First-principles data

Pd7Au5 (C2/m) | r²SCAN | V/N 16.0 Å³ per atom
hexagonal AgLa3S7Si (P6_3) | r²SCAN | V/N 23.1 Å³ per atom; vs expt.: volume 22.67 Å³/atom (293 K, diffraction)
Hf5Se (P-1), no spin | r²SCAN | V/N 21.2 Å³ per atom
monoclinic As2BaBi (C2/m) | r2SCANh | V/N 31.3 Å³ per atom
Sn(SeO4)2 (P-3) | r²SCAN | V/N 14.3 Å³ per atom
chalcopyrite lithium indium telluride | r²SCAN | V/N 33.4 Å³ per atom
triclinic Al7AsO44Te16 (P1) | r2SCANh | V/N 14.5 Å³ per atom
tetragonal Cu2MgSnS4 (copper magnesium tin sulfide) (I-42m) | r2SCANh | V/N 20.6 Å³ per atom